Calculations on NbRh6Si4 (P-6m2, No. 187) with r2SCAN yield a volume of 13.9 Å³ per atom. With r2SCAN, we obtain for LiOH (I4_1/acd, No. 142) a bulk modulus of 52 GPa, a shear modulus of 33 GPa and a Young's modulus of 81 GPa. When LiOH (P4/nmm) is measured, the bulk modulus is 11.4 GPa (neutron powder diffraction). With r2SCAN, we obtain for NaSi2BO6 (P4_3, No. 78) a density of 2.69 g/cm³ and a cohesive energy of 6.16 eV/atom. Calculations on Na4SrSb2 (R-3m, No. 166) with r2SCAN+rVV10 with independent particles and r2SCAN+rVV10's gap yield an electronic permittivity by independent particles of 8.20 and a spread of the onset of absorption between polarisations of 0.14 eV.